Computed values

| formula | space group | system | method | volume [Å³ per atom] | measured |
|---|---|---|---|---|---|
| ZrGeTe₄ | Cmc2₁ | - | DFT (LDA) | 28 | volume = 29.04 Å³/atom (150 K, diffraction) |
| clausthalite (lead selenide) | - | - | DFT-PBEsol | 28 | volume = 28.67 Å³/atom (298 K, diffraction) |
| WPBr | P6̄m2 | - | PBE+D3(BJ) | 18 | - |
| NiFe₃Zr₂ | P6₃/mmc | - | DFT-PBE | 14 | - |
| L10 NiPt | P4/mmm | - | EAM (force field) | 13 | - |
| chromia | R3̄c | - | DFT-PBEsol | 10 | volume = 9.65 Å³/atom (diffraction) |
| cubic perovskite potassium nickel trifluoride | - | - | CHGNet 0.3.0+D3(BJ) (machine-learned potential) | 13 | - |
| calcium fluoride | Pnnm | - | DFT-PBEsol | 16 | CaF2 (Fm-3m): volume = 13.59 Å³/atom (298 K, diffraction) |
| SbBN₂ | Cm | - | rVV10 | 13 | - |
| Cd₄S₂TeSe | Pm | Pm configuration, 46% heteroatomic pairs | DFT-PBEsol | 28 | - |
| ReW₃S₄Se₄ | P6̄m2 | - | PBE+D3(BJ) | 19 | - |
| BaSrTi2O6 | P4/mmm | -1.5% uniaxial strain along [001] | PET-OMAD-S (machine-learned potential) | 12 | - |
| rhombohedral YOF | R-3m | +1.2% biaxial strain in the (0001) plane | DFT-PBEsol | 13 | unstrained YOF (R-3m): volume = 13.10 Å³/atom (diffraction) |
| lithium indium telluride | R3m | - | DFT-PBE | 34 | - |
| 2H-SiC | P63mc | started as wurtzite | PBE+D3 | 10 | volume = 10.34 Å³/atom (diffraction) |
| rock-salt vanadium nitride | Fm3̄m | - | DFT-PBEsol | 8 | volume = 8.79 Å³/atom (diffraction) |
| ScYSi₂O₇ | C2 | - | CHGNet 0.3.0 (machine-learned potential) | 12 | - |
| Al₄Co | R3̄m | - | DFT-PBE | 15 | - |
| Hf2TiNbN4 | R3m | -2% biaxial strain in the (0001) plane | DFT-PBEsol | 10 | - |
| AlGa₃TlP₅ | R3m | - | DFT-r2SCAN | 22 | - |
| yttrium dialuminide | Fd3̄m | - | MACE-MPA-0 (machine-learned potential) | 20 | - |
| Ag₅PS₄Cl₂ | Amm2 | uniaxially strained by +1% along [001] | DFT-PBEsol | 21 | unstrained Ag5PS4Cl2 (Amm2): volume = 21.53 Å³/atom (diffraction) |
| Al6PAs3Sb2 | P3m1 | +0.8% biaxial strain in the (10-10) plane | SevenNet-l3i5 (machine-learned potential) | 25 | - |
| B2 NiAl | Pm-3m | +2% uniaxial strain along [111] | PW91 | 12 | unstrained NiAl (Pm-3m): volume = 11.96 Å³/atom (diffraction) |